According to PBE, tetragonal HgZnTe2 (space group P-4m2, tetragonal) has a unit cell dimension a of 4.523 Å, a c lattice constant of 6.457 Å, a ρ of 6.552 g/cm^3 and an average distance from each atom to its closest neighbor of 2.740 Å.
At the GFN1-xTB (tight binding) level, AlB3N3P (space group Cm) (+2% biaxial strain in the (001) plane) shows a theoretical min. direct gap of 0.872 eV.
At the PBE level, tetragonal HfZrSi2O8 (space group I-4m2, tetragonal) ([100] axis strained uniaxially by +1.2%) shows a c lattice constant of 5.997 Å, a ρ of 5.622 g/cm^3, an average distance from each atom to its closest neighbor of 1.724 Å, a shortest O nearest-neighbour distance of 1.640 Å, a longest O–X distance (X = first-shell neighbor) of 1.642 Å and an average transverse strain of -0.200 %.
According to vdW-DF-C09, monoclinic In3B4N7 (space group Cm, monoclinic) (pressurized to 2 GPa) has an average electron effective mass of 0.54 m_e.
According to PBEsol, orthorhombic SnPbO3 (space group Amm2, orthorhombic) (-3.6% equibiaxial strain in (001)) has an average electron effective mass of 0.28 m_e.
At the LDA level, cubic diamond (C) shows a theoretical min. direct gap of 5.630 eV. Experimentally, it has a smallest direct gap of 7.3 eV (diamond).
At the PET-MAD-S 1.6 (machine-learned potential) level, trigonal In2AlSb3 (space group P-3m1, trigonal) shows a single-crystal elastic constant C44 of 35.64 GPa, an isotropic Poisson ratio (VRH) of 0.304, a longitudinal sound velocity vl (polycrystalline) of 3.659 km s⁻¹, a speed of sound (shear waves, polycrystal) of 1.942 km s⁻¹ and an elastic Debye temperature θD of 216.7 K.
According to PBEsol, trigonal Si6CGe5 (space group P3m1, trigonal) (+1.6% equibiaxial strain in (0001)) has a DOS within ~0.4 eV of EF of 0.089 states/eV per atom.
At the HSE06@PBE level, tetragonal PbCaHf2O6 (space group P4/mmm, tetragonal) shows a theoretical min. direct gap of 4.631 eV.
At the WC level, tetragonal Ga2InAsSb2 (space group I-4m2, tetragonal) (+4.5% shear deformation between [001] and [110]) shows a theoretical band-gap energy of 0.00 eV.
According to PBEsol, tetragonal Pb3STe2 (space group I4/mmm, tetragonal) has a formation enthalpy of -0.39 eV atom⁻¹.
According to RPBE, tetragonal ScCu2 (space group I4/mmm, tetragonal) (pressurized to 5 GPa) has a lowest optical-branch frequency at the BZ center (negative for an imaginary mode) of 170.1 cm^-1.
At the MACE-MPA-0 (machine-learned potential) level, monoclinic Hf2CrN3 (space group C2/m, monoclinic) (C2/m atomic arrangement) shows a speed of sound (shear waves, polycrystal) of 2.742 km s⁻¹ and an elastic Debye temperature θD of 414.7 K.
According to SevenNet-l3i5 (machine-learned potential), monoclinic RuFeS4 (space group P2/m, monoclinic) (+0.5% equibiaxial strain in (010)) has a strain energy Es of 0.549 meV/atom and an average in-plane normal stress (+ tensile, − compressive) of 1.203 GPa.
At the Stillinger-Weber (force field) level, trigonal HgZnSe2 (space group P3m1, trigonal) (uniaxially strained by +2% along [0001], zero transverse strain) shows a lowest optical-branch frequency at the BZ center (negative for an imaginary mode) of 59.58 cm^-1.
According to PBEsol, TiO2 (space group P42/mnm) (on the lattice of SnO2) has a compression modulus of 88 GPa. Experimentally, unstrained TiO2 (rutile, P42/mnm) has a bulk modulus of 215.5 GPa (adiabatic, ultrasonic).
According to MACE-MPA-0+D3(BJ) (machine-learned potential), tetragonal ScAlO3 (space group I4/mcm, tetragonal) (pressurized to 3 GPa) has an atomic volume of 9.2 A^3/atom. When ScAlO3 (Pnma) at ambient pressure is measured, the volume is 9.30 Å³/atom (283 K, diffraction).
According to PBEsol, trigonal Ga3N2Sb (space group P3m1, trigonal) (remark: doubtful) has a DOS within ~0.4 eV of EF of 0.214 states/eV per atom.
According to revPBE, ThCr2Si2-type LaCo2Si2 has a DOS within ~0.2 eV of EF of 0.778 states/eV per atom.
According to PBE, hexagonal TaRuN2 (space group P-6, hexagonal) has a DOS within ~0.4 eV of EF of 0.654 states/eV per atom.
At the PBE0@PBE level, β-NaFeO2-type ZnGeN2 (+1% equibiaxial strain in (001)) shows a theoretical min. direct gap of 3.551 eV. In the lab, unstrained ZnGeN2 (Pna21) shows a band gap of 3.2 eV.
According to r2SCAN, orthorhombic SnGeSi6 (space group Amm2, orthorhombic) ([010] axis strained uniaxially by -1.6%) has an atomic volume of 21.8 A^3/atom.
According to revPBE, Nb4C3Si (space group P63/mmc) (remark: doubtful: it includes the strain energy of another functional's geometry) has a formation enthalpy of -0.60 eV atom⁻¹.
At the PBEsol level, trigonal AuCuSn2 (space group P-31m, trigonal) ([1-100] axis strained uniaxially by -1.2%) shows a unit cell dimension a of 7.308 Å, a c lattice constant of 5.247 Å, a ρ of 10.12 g/cm^3, an average distance from each atom to its closest neighbor of 2.683 Å, a shortest Sn nearest-neighbour distance of 2.738 Å and a longest Sn–X distance (X = first-shell neighbor) of 2.830 Å.
At the PBEsol level, tetragonal SrWO4 ([001] axis strained uniaxially by +3.6%) shows an average transverse strain of -0.807 %.
According to SevenNet-0 (machine-learned potential), a 2D form of VOBr has a mean in-plane stiffness (2D Young's modulus) of 85.24 N/m.
At the HSEsol level, rhombohedral MgHfO3 (space group R3c, rhombohedral) shows a theoretical min. direct gap of 6.740 eV.
At the PBE level, low quartz (SiO2) shows a speed of sound (shear waves, polycrystal) of 4.128 km s⁻¹ and an elastic Debye temperature θD of 562.2 K. Experiment gives it a transverse speed of sound of 3850 m/s (quartz, single crystal, 0° Y-cut thickness shear, constant field) and a Debye temperature of 602 K (hexagonal, from elastic constants, from elastic data).
At the r2SCAN level, hexagonal Sc2Ni2N3Cl3 (space group P-6m2, hexagonal) shows a net magnetic moment μ of 0.32 μB per atom.
According to PBE, cubic FeCo2Pt (space group Fm-3m, cubic) has an atomic volume of 12.7 A^3/atom.
According to PBE, Si3Ge7 (space group Cm) (remark: doubtful) has an average electron effective mass of 0.13 m_e.
At the PBE+D3(BJ) level, trigonal In4Ga4S3Se5 (space group P3m1, trigonal) shows a harmonic mean of the directional hole effective masses of 0.252 m_e.